DFT results

At the r2SCAN level, monoclinic Y₆Rh₃Si₅ (yttrium rhodium silicide) [Cm] shows a formation energy per atom of -1.0 eV atom⁻¹.
At the r2SCAN level, Li2ScNbSn2 [P-3m1] shows a ρ of 5.81 g/cc, an energy relative to the most stable decomposition products of 118 meV atom⁻¹, an E_coh of 3.72 eV atom⁻¹ and a density of states at the Fermi energy of 0.17 per eV per atom.
When HgIBr (alloy, Cmc21) is measured, the band gap is 2.7 eV (approximate absorption edge from UV-vis diffuse reflectance). According to HSE06, orthorhombic HgIBr [Cmc2₁] has a computed E_g^dir of 3.12 eV.
At the mBJ level, pyrargyrite (Ag₃SbS₃) shows a computed difference between the lowest direct gap and the fundamental band gap in mBJ of 0.56 eV.
At the r2SCAN level, monoclinic K₃Cl₇ (potassium chloride) [C2/m] shows a computed bandgap of 2.8 eV.
According to PBE, cubic Cs₂CeF₆ (cesium cerium fluoride) [Fm-3m] has a ρ of 3.79 g/cc, an energy relative to the most stable decomposition products of 28 meV atom⁻¹ and an E_coh of 4.75 eV atom⁻¹.
According to HSE06, Li3BiS4 [I-42m] has a V/N of 22 Å^3/atom.
At the r2SCAN+U level, rhombohedral Ni₁₂Fe₁₁TiO₃₂ (nickel iron titanium oxide) [R3m] (remark: the magnetic order is undecided) shows a total magnetic moment per atom of 0.1 μB/atom.